With r2SCAN meta-GGA, we obtain for a Fe2Co3Al(0001) slab (P-3m1) a surface energy of 2.85 J/m2.
Calculations on NbNi12Sb3 (Pmm2) with r2SCAN meta-GGA yield a volume of 12.4 Å³/atom.
With r2SCAN+U, we obtain for Ca3Mn2O7 (Cmc2_1) a bulk modulus of 165 GPa.
With r2SCAN meta-GGA, we obtain for Ti3Pd2 (P4/mmm) a shear modulus of 55 GPa and a Young's modulus of 148 GPa.
With r2SCAN meta-GGA, we obtain for Nb2S (C2/m) a shear modulus of 61 GPa and a Young's modulus of 161 GPa.
With r2SCAN meta-GGA, we obtain for Ba2FeUO6 (Fm-3m) a net moment of 0.60 μB/atom.
With r2SCAN meta-GGA, we obtain for the (100) surface of Mn6Ni16P7 (Fm-3m) a surface energy of 1.96 J/m2.
With r2SCAN+rVV10, we obtain for TiSe (Pnma) a volume of 17.4 Å³/atom. When it is measured, the volume is 17.56 Å³/atom (diffraction).
Calculations on a Hf2NiAs(012) slab (P2_1/m) (spin polarisation off) with r2SCAN meta-GGA yield a surface energy of 1.58 J/m2.
With r2SCAN meta-GGA, we obtain for Zr5Si3H (P6_3/mcm) a density of 5.85 g/cm³, a cohesive energy of 5.80 eV/atom and a states at Fermi level of 0.573 per eV per atom.
With r2SCAN meta-GGA, we obtain for the (110) surface of KAg9Al2 (I41/amd) a work function of 3.63 eV.
Calculations on Ti4Os5Al (P4/mmm) with r2SCAN meta-GGA yield a bulk modulus of 262 GPa.
Calculations on Li3Cu13 (Im-3m) with r2SCAN meta-GGA yield a volume of 11.5 Å³/atom.
With HSE06 with spin-orbit coupling, we obtain for SrPd3P2 (C2/m) a narrowing of HSE06's band gap by spin-orbit coupling of 0.00 eV.
Calculations on a cubic KCaCl3(310) slab with r2SCAN+rVV10 (remark: perhaps lowered by a distortion) yield a surface energy of 0.33 J/m2.
Calculations on BaAgP (P6_3/mmc) with HSE06 hybrid DFT yield a theoretical band gap of 0.75 eV.
With r2SCAN meta-GGA, we obtain for Mg2RhH4 (Immm) a net moment of 0.00 μB/atom.
Calculations on chalcopyrite LiGaTe2 (I-42d) (temperature: 800) with PET-MAD yield a difference between the largest and the smallest expansion along the cell's axes, from 300 K to 800 K, in dynamics under a universal potential of 43.4 10⁻⁶/K.
With r2SCAN meta-GGA, we obtain for a Na3LaO3(21-31) slab (P-31m) (remark: perhaps lowered by a distortion) a surface energy of 0.30 J/m2.
With r2SCAN+U, we obtain for NaFeO2 (P4_12_12) a volume of 13.9 Å³/atom. When NaFeO2 (Pna21) is measured, the volume is 13.60 Å³/atom (diffraction).
With DFT (PBEsol), we obtain for BaN2 (C2/c) a shear modulus of 28 GPa and a Young's modulus of 72 GPa.
Calculations on Hg2Zn2TeSe3 (C2) with G0W0 from r2SCAN (with r2SCAN's spin-orbit coupling added) yield a theoretical least direct gap by G0W0 with spin-orbit coupling of 0.74 eV and a theoretical excess of the least direct gap over the band gap by G0W0 with spin-orbit coupling of 0.00 eV.
With PBEsol+DMFT at 600 K with a fixed double counting, paramagnetic, we obtain for Fe6Zn5 (C2/m) (double counting: fixed, bands: pbesol, kelvin: 600) a paramagnet's gap by DMFT of 0.0 eV, a paramagnet's largest lasting local moment along one axis by DMFT of 2.02 μB and a largest instantaneous local moment along one axis by DMFT of 2.42 μB.
Calculations on ZnO with r2SCAN+rVV10 yield a shear modulus of 40 GPa and a Young's modulus of 111 GPa. Experiment gives it a shear modulus of 47 GPa and a Young's modulus of 123.5 GPa (ceramic, pore-free).